DFT-PBEsol predicts that Ge3Si (space group P3m1) has an a-axis lattice constant of 3.966 angstrom, a cell parameter along the c axis of 13.01 angstrom, a mass per unit volume of 4.612 g/cm³ and a nearest-neighbor distance averaged over all atoms of 2.422 angstrom.
DFT (LDA) gives Hf2Pb3C3Sn2 (space group R3m) (at 2 GPa) an a-axis lattice constant of 3.427 angstrom, a cell parameter along the c axis of 58.77 angstrom, a mass per unit volume of 10.43 g/cm³, a nearest-neighbor distance averaged over all atoms of 2.364 angstrom, a minimum first-shell distance around Pb of 2.181 angstrom and a longest Pb bond length in the first coordination shell of 2.235 angstrom.
DFT-PBE gives TiSnO4 (space group I-4m2) an a-axis lattice constant of 3.885 angstrom, a cell parameter along the c axis of 10.39 angstrom, a mass per unit volume of 4.880 g/cm³ and a nearest-neighbor distance averaged over all atoms of 2.004 angstrom.
DFT-PBE predicts that Al2PAs (space group R3m, no. 160) (at 4 GPa) has an a-axis lattice constant of 3.907 angstrom, a cell parameter along the c axis of 19.15 angstrom, a mass per unit volume of 3.146 g/cm³, a nearest-neighbor distance averaged over all atoms of 2.372 angstrom, a minimum first-shell distance around Al of 2.351 angstrom and a longest Al bond length in the first coordination shell of 2.435 angstrom.
Measurements on unstrained HfS2 (1T layered, P-3m1) find a = 3.63, c = 5.86 Å. Measurements on unstrained HfS2 (hexagonal, P-3m1) find a density of 6.03 g/cm³ (theoretical density). PBE+D3(BJ) gives 1T-HfS2 (space group P-3m1, no. 164) (+0.8% biaxial strain in the (0001) plane) an a-axis lattice constant of 3.627 angstrom, a cell parameter along the c axis of 5.738 angstrom, a mass per unit volume of 6.163 g/cm³, a nearest-neighbor distance averaged over all atoms of 2.542 angstrom, a minimum first-shell distance around Hf of 2.542 angstrom and a longest Hf bond length in the first coordination shell of 2.542 angstrom.
DFT-r2SCAN predicts that CuBePI (space group Pmm2, no. 25) (at 1 GPa) has an a-axis lattice constant of 3.587 angstrom, a unit cell dimension b of 3.810 angstrom, a cell parameter along the c axis of 5.950 angstrom, a mass per unit volume of 4.706 g/cm³, a nearest-neighbor distance averaged over all atoms of 2.251 angstrom and a ⟨d⟩ from the Be site to its 2 NNs of 2.135 angstrom.
PBE+D3(BJ) predicts that HfSeTe (space group C2/m) (-1% uniaxial strain along [010]) has an a-axis lattice constant of 14.29 angstrom, a unit cell dimension b of 3.768 angstrom, a cell parameter along the c axis of 6.600 angstrom, a mass per unit volume of 8.010 g/cm³, a nearest-neighbor distance averaged over all atoms of 2.729 angstrom and a minimum first-shell distance around Te of 2.882 angstrom.
DFT-PBE predicts that Bi2RuAlO6 (space group P4/mmm, no. 123) (at 8 GPa) has an a-axis lattice constant of 3.838 angstrom, a cell parameter along the c axis of 7.717 angstrom, a mass per unit volume of 9.380 g/cm³ and a nearest-neighbor distance averaged over all atoms of 2.047 angstrom.
DFT-PBEsol gives cubic In2Ge2O7 (at 4.5 GPa) an a-axis lattice constant of 9.700 angstrom, a mass per unit volume of 7.086 g/cm³, a nearest-neighbor distance averaged over all atoms of 1.941 angstrom, a minimum first-shell distance around In of 2.100 angstrom, a longest In bond length in the first coordination shell of 2.100 angstrom and a (V − V_0)/V_0 of -1.997 %.
DFT-PBE predicts that In2Ga2SeTe3 (space group Fmm2, no. 42) (at 6 GPa) has an a-axis lattice constant of 6.580 angstrom, a unit cell dimension b of 11.04 angstrom, a cell parameter along the c axis of 11.08 angstrom, a mass per unit volume of 6.852 g/cm³, a nearest-neighbor distance averaged over all atoms of 2.742 angstrom and a minimum first-shell distance around Ga of 2.461 angstrom.
In the lab, VMoO5 (P4/n) shows a = 6.608, c = 4.265 Å (diffraction). DFT-r2SCAN gives VMoO5 (space group P4/n, no. 85) an a-axis lattice constant of 6.587 angstrom, a cell parameter along the c axis of 4.250 angstrom, a mass per unit volume of 4.087 g/cm³, a nearest-neighbor distance averaged over all atoms of 1.724 angstrom, a minimum first-shell distance around Mo of 1.768 angstrom and a longest Mo bond length in the first coordination shell of 1.768 angstrom.
DFT-PBEsol predicts that SnGeSi4 (space group Imm2) (+1.5% biaxial strain in the (001) plane) has an a-axis lattice constant of 4.052 angstrom, a unit cell dimension b of 4.058 angstrom, a cell parameter along the c axis of 16.77 angstrom, a mass per unit volume of 3.659 g/cm³, a nearest-neighbor distance averaged over all atoms of 2.436 angstrom and a minimum first-shell distance around Ge of 2.430 angstrom.
DFT-PBEsol predicts that a sheet of ScGe2SbSe5 has an a-axis lattice constant of 3.926 angstrom, a nearest-neighbor distance averaged over all atoms of 2.730 angstrom, a thickness between the outermost atoms of 12.97 angstrom, a minimum first-shell distance around Se of 2.604 angstrom and a longest Se bond length in the first coordination shell of 2.974 angstrom.
rev-vdW-DF2 predicts that WMo3S3Te5 (space group Pm) has an a-axis lattice constant of 5.829 angstrom, a unit cell dimension b of 3.393 angstrom, a cell parameter along the c axis of 13.95 angstrom, a mass per unit volume of 7.262 g/cm³, a nearest-neighbor distance averaged over all atoms of 2.542 angstrom and a cell angle beta (conventional cell) of 92.20 degrees.
DFT-PBE predicts that MgZnO2 (space group Pm, no. 6) (-2% biaxial strain in the (010) plane) has an a-axis lattice constant of 5.579 angstrom, a unit cell dimension b of 3.371 angstrom, a cell parameter along the c axis of 10.25 angstrom, a mass per unit volume of 4.194 g/cm³, a nearest-neighbor distance averaged over all atoms of 1.981 angstrom and a minimum first-shell distance around Zn of 1.988 angstrom.
DFT-PBE predicts that Si4Ge3Sn (space group Cm, no. 8) (+2.4% uniaxial strain along [010]) has an a-axis lattice constant of 13.38 angstrom, a unit cell dimension b of 4.133 angstrom, a cell parameter along the c axis of 6.972 angstrom, a mass per unit volume of 3.929 g/cm³, a nearest-neighbor distance averaged over all atoms of 2.438 angstrom and a minimum first-shell distance around Ge of 2.400 angstrom.
DFT-r2SCAN predicts that Pb6SeTe5 (space group P2/m) has an a-axis lattice constant of 7.930 angstrom, a unit cell dimension b of 4.580 angstrom, a cell parameter along the c axis of 11.22 angstrom, a mass per unit volume of 7.988 g/cm³, a nearest-neighbor distance averaged over all atoms of 3.207 angstrom and a cell angle beta (conventional cell) of 90.00 degrees.
Experimentally, CaS (Fm-3m) has a = 5.683 Å (cubic) and a density of 2.602 g/cm³ (oldhamite, at STP). DFT-PBE gives rock-salt CaS an a-axis lattice constant of 5.717 angstrom, a mass per unit volume of 2.565 g/cm³, a nearest-neighbor distance averaged over all atoms of 2.858 angstrom, a minimum first-shell distance around S of 2.858 angstrom and a longest S bond length in the first coordination shell of 2.858 angstrom.
DFT-PBE gives Ag6STeI2 (space group C2, no. 5) (-2.25% uniaxial strain along [001]) an a-axis lattice constant of 7.237 angstrom, a unit cell dimension b of 7.436 angstrom, a cell parameter along the c axis of 9.982 angstrom, a mass per unit volume of 6.561 g/cm³, a nearest-neighbor distance averaged over all atoms of 2.688 angstrom and a minimum first-shell distance around Ag of 2.522 angstrom.
PBE+U gives BaTbMn2O6 (space group Cmmm) an a-axis lattice constant of 7.773 angstrom, a unit cell dimension b of 7.965 angstrom and a cell parameter along the c axis of 7.750 angstrom.
In the lab, Sn (gray, Fd-3m) at ambient pressure shows a = 6.489 Å (298 K). In the lab, Sn (grey tin, Fd-3m) at ambient pressure shows a density of 5.75 g/cm³ (293 K). DFT-PBE gives gray tin (Sn) (at 3 GPa) an a-axis lattice constant of 6.498 angstrom, a mass per unit volume of 5.749 g/cm³ and a nearest-neighbor distance averaged over all atoms of 2.814 angstrom.
PBE+U gives Mg3NiSi2O8 (space group Pmc21) an a-axis lattice constant of 6.027 angstrom, a unit cell dimension b of 4.795 angstrom and a cell parameter along the c axis of 10.25 angstrom.
DFT (LDA) predicts that Ba2ZrTiO6 (space group P4/mmm, no. 123) (at 16 GPa) has an a-axis lattice constant of 3.964 angstrom, a cell parameter along the c axis of 7.864 angstrom, a mass per unit volume of 6.850 g/cm³, a nearest-neighbor distance averaged over all atoms of 2.103 angstrom, a minimum first-shell distance around Zr of 1.982 angstrom and a longest Zr bond length in the first coordination shell of 2.054 angstrom.
DFT-PBEsol predicts that PdIrGe (space group P63/mmc, no. 194) (at 4 GPa) has an a-axis lattice constant of 4.208 angstrom, a cell parameter along the c axis of 5.507 angstrom, a mass per unit volume of 14.60 g/cm³, a nearest-neighbor distance averaged over all atoms of 2.537 angstrom, a minimum first-shell distance around Pd of 2.429 angstrom and a longest Pd bond length in the first coordination shell of 2.429 angstrom.
DFT-PBEsol predicts that NaAuRe2O8 (space group I-4, no. 82) (at 1.5 GPa) has an a-axis lattice constant of 5.315 angstrom, a cell parameter along the c axis of 11.23 angstrom, a mass per unit volume of 7.538 g/cm³, a nearest-neighbor distance averaged over all atoms of 1.857 angstrom, a minimum first-shell distance around Na of 2.431 angstrom and a longest Na bond length in the first coordination shell of 2.583 angstrom.
Measurements on InP (P63mc) find a = 4.142, c = 6.801 Å (nanostructure, X-ray diffraction). Measurements on unstrained InP (F-43m) find a density of 4.787 g/cm³ (300 K). DFT-PBEsol gives wurtzite InP (space group P63mc, no. 186) (-2% biaxial strain in the (0001) plane) an a-axis lattice constant of 4.060 angstrom, a cell parameter along the c axis of 6.879 angstrom, a mass per unit volume of 4.932 g/cm³, a nearest-neighbor distance averaged over all atoms of 2.512 angstrom, a minimum first-shell distance around In of 2.512 angstrom and a longest In bond length in the first coordination shell of 2.537 angstrom.
DFT-PBE gives GaAlSb2 (space group P3m1, no. 156) (-1.5% biaxial strain in the (11-20) plane) an a-axis lattice constant of 4.350 angstrom, a cell parameter along the c axis of 7.114 angstrom, a mass per unit volume of 4.787 g/cm³, a nearest-neighbor distance averaged over all atoms of 2.666 angstrom, a minimum first-shell distance around Ga of 2.667 angstrom and a longest Ga bond length in the first coordination shell of 2.683 angstrom.
DFT-r2SCAN predicts that Sr3ZrHfTiO9 (space group Amm2, no. 38) has an a-axis lattice constant of 4.065 angstrom, a unit cell dimension b of 5.733 angstrom, a cell parameter along the c axis of 17.25 angstrom, a mass per unit volume of 5.987 g/cm³, a nearest-neighbor distance averaged over all atoms of 2.134 angstrom and a minimum first-shell distance around Sr of 2.656 angstrom.
DFT-r2SCAN gives TaNbCN (space group P4/mmm, no. 123) (+1.5% uniaxial strain along [001]) an a-axis lattice constant of 3.129 angstrom, a cell parameter along the c axis of 4.515 angstrom, a mass per unit volume of 11.27 g/cm³, a nearest-neighbor distance averaged over all atoms of 2.212 angstrom, a minimum first-shell distance around Nb of 2.212 angstrom and a longest Nb bond length in the first coordination shell of 2.257 angstrom.
DFT-PBE gives Ba3SrO2I4 (space group Cm, no. 8) an a-axis lattice constant of 15.58 angstrom, a unit cell dimension b of 6.816 angstrom, a cell parameter along the c axis of 7.788 angstrom, a mass per unit volume of 4.711 g/cm³, a nearest-neighbor distance averaged over all atoms of 2.897 angstrom and a cell angle beta (conventional cell) of 117.6 degrees.
DFT-PBEsol predicts that Ta3Nb3V2N8 (space group P3m1, no. 156) has an a-axis lattice constant of 2.889 angstrom, a cell parameter along the c axis of 22.44 angstrom, a mass per unit volume of 10.60 g/cm³, a nearest-neighbor distance averaged over all atoms of 2.166 angstrom, a minimum first-shell distance around N of 2.106 angstrom and a longest N bond length in the first coordination shell of 2.209 angstrom.
DFT-PBEsol gives TiSi3C4 (space group P3m1, no. 156) (-0.8% biaxial strain in the (0001) plane) an a-axis lattice constant of 3.097 angstrom, a cell parameter along the c axis of 20.79 angstrom, a mass per unit volume of 3.464 g/cm³, a nearest-neighbor distance averaged over all atoms of 1.902 angstrom, a minimum first-shell distance around Ti of 1.955 angstrom and a longest Ti bond length in the first coordination shell of 2.069 angstrom.